First-principles data

Task: estimate the DFT (LDA) result for a two-dimensional crystal of NiIBr [No. 160] (4 layers thick).
Answer: net moment 0.64 μB per atom

Q: What does DFT-PBE give for ZrTaB2 [No. 166]?
A: The density of states within about 0.4 eV of the Fermi level is 0.346 states/eV per atom.

Q: What does DFT (LDA) give for YB2C2 [No. 127]?
A: The volume is 9.7 Å³ per atom.

Q: What does PET-OMat-S (machine-learned potential) give for Zr5AuSn3 [No. 193]?
A: The shear modulus (Hill average) is 58.02 GPa, the Young's modulus (Hill average) is 147.5 GPa, the elastic constant C11 is 199.6 GPa, the elastic constant C12 is 76.62 GPa, the elastic constant C13 is 58.69 GPa and the elastic constant C33 is 181.3 GPa.

Task: estimate the PBE0@PBE result for a two-dimensional crystal of As2Se3 [No. 12] (4 layers thick).
Answer: calculated band gap 1.65 eV
Experiment gives bulk As2Se3 (amorphous) an optical gap of 1.76 eV (Tauc plot).

Task: estimate the PET-OMat-S (machine-learned potential) result for the (110) surface of La2AuZn [P4/mmm] (10.7 Å film).
Answer: surface energy 0.64 J/m²

Task: estimate the optB88-vdW result for the (001) surface of bcc Fe [Im-3m] (8.4 Å film).
Answer: net moment 2.47 μB per atom

Q: What does DFT-PBEsol give for a neutral carbon monovacancy (V_C) (site 2 of 4) in SnSi3C4 [No. 156] (supercell of 32 atoms) (remark: doubtful: the moment doesn't fit the electron count, so bands are partly filled on this k-mesh)?
A: The calculated widest gap near the Fermi level is 0.534 eV and the calculated gap between filled and empty levels is 0.000 eV.

Task: estimate the DFT (LDA) result for AlGa2As3 [No. 36].
Answer: calculated smallest direct gap 0.828 eV

Task: estimate the DFT-PBE result for a neutral zinc monovacancy (V_Zn) (site 1 of 3) in Cd2Zn3S5 [No. 8] (supercell of 30 atoms).
Answer: mean outward shift of the defect site's first shell of neighbours 0.039 Å and largest shift of a host atom 0.232 Å

Q: What does HSE06@PBE give for AlIn5P5As [P1]?
A: The calculated band gap is 1.34 eV.

Q: What does DFT-PBE give for the PbGeCSi(11-20) surface [No. 160] (7.6 Å slab) (remark: doubtful)?
A: The density of states within about 0.2 eV of the Fermi level is 0.152 states/eV per atom.

Task: estimate the mBJ result for cubic SrTiO3 [Pm-3m].
Answer: calculated widest gap near the Fermi level 2.792 eV and calculated gap between filled and empty levels 2.792 eV
When it is measured, the band gap is 3.3 eV (perovskite).

Q: What does DFT-r2SCAN give for Ca2SnPBr3 [P4/mmm]?
A: The density of states within about 0.4 eV of the Fermi level is 0.091 states/eV per atom and the highest zone-centre vibration of the computed cell is 212.0 cm⁻¹.

Q: What does RPBE give for CoNi2PdGe2Si2 [Pm] (remark: doubtful: it includes the strain energy of another functional's geometry)?
A: The energy of formation is -0.35 eV per atom.

Task: estimate the DFT-PBEsol result for ThCu2Ge2 [No. 139].
Answer: lattice constant a 4.144 Å, lattice constant c 9.972 Å, density 9.781 g/cm³, mean distance to the nearest neighbour 2.573 Å and shortest distance between two atoms 2.420 Å
Experimentally, it has a = 4.152, c = 10.14 Å (ThCr2Si2 type).

Q: What does DFT-r2SCAN give for NaMnP [P4/nmm]?
A: The density of states within about 0.4 eV of the Fermi level is 0.539 states/eV per atom, the spin polarisation near the Fermi level is -20.33 % and the largest spin moment on one atom is 1.931 μB.
In experiments on it, the ordered moment is 3.63 μB (for Mn, at 15 K, by neutron diffraction).

Task: estimate the DFT-PBEsol result for a nickel dopant on a cobalt site (Ni_Co) in B2 CoAl (6.25% Ni doping) (remark: doubtful).
Answer: density of states within about 0.4 eV of the Fermi level 0.475 states/eV per atom

Task: estimate the DFT-PBEsol result for MgCdZn3O5 [No. 8].
Answer: energy of mixing from Mg2Zn3O5 and Cd2Zn3O5 in the Imm2 structure -1.271 meV/atom

Task: estimate the PBE+D4 result for the monoclinic Ga2O3(100) surface (12.1 Å slab) (remark: doubtful: it includes the strain energy of another functional's geometry).
Answer: surface energy 0.87 J/m²

Task: estimate the DFT-HSE06 result for the AgAlSSe(010) surface [No. 9] (4.1 Å slab).
Answer: ionization potential 6.78 eV

Q: What does DFT-PBE give for a silicon dopant on a gallium site (Si_Ga) (next to 3 As and 1 Sb) in In2GaSbAs2 [No. 156] (1 of 6 replaced)?
A: The substitution energy is 1.30 eV.

Q: What does PBE+D3 give for CsRb3Cl2Br2 [No. 139] (remark: doubtful)?
A: The hole mass (harmonic mean over directions) is 1.702 m_e.

Task: estimate the DFT-PBEsol result for the AlBAs2(11-20) surface [No. 160] (7.4 Å slab).
Answer: surface energy 0.65 J/m²

Task: estimate the DFT-r2SCAN result for the tapiolite FeTa2O6(100) surface (7.2 Å slab).
Answer: electron affinity 4.88 eV

Q: What does DFT-r2SCAN give for the TiNbO4(100) surface [No. 44] (7.8 Å slab) (remark: doubtful: it includes the strain energy of another functional's geometry)?
A: The surface energy is 0.61 J/m².

Q: What does DFT-PBEsol give for the CrCoCu(010) surface [No. 44] (8.7 Å slab) (remark: doubtful)?
A: The calculated band gap is 0.00 eV.

Task: estimate the DFT-PBE result for NbRu2Al [No. 225].
Answer: density of states within about 0.2 eV of the Fermi level 0.075 states/eV per atom

Task: estimate the DFT-r2SCAN result for neutral carbon in an interstitial position (C_i) in MgAl3B8 [No. 47] (supercell of 48 atoms).
Answer: density of states within about 0.4 eV of the Fermi level 0.093 states/eV per atom

Q: What does DFT-PBEsol give for a cobalt dopant on a chromium site (Co_Cr) in O3-type NaCrS2 (1 of 7 replaced)?
A: The lattice constant a is 3.515 Å, the lattice constant c is 19.23 Å, the mean distance from the doped site to its 6 nearest neighbours is 2.294 Å and the change in volume per atom is -1.437 %.

Q: What does DFT-r2SCAN give for GeS2O6 [No. 14] (remark: doubtful)?
A: The hole mass (harmonic mean over directions) is 4.156 m_e.

Task: estimate the r2SCAN+rVV10 result for a germanium dopant on an aluminum site (Ge_Al) in AlPO4 [No. 82] (1 of 5 replaced).
Answer: substitution energy 6.74 eV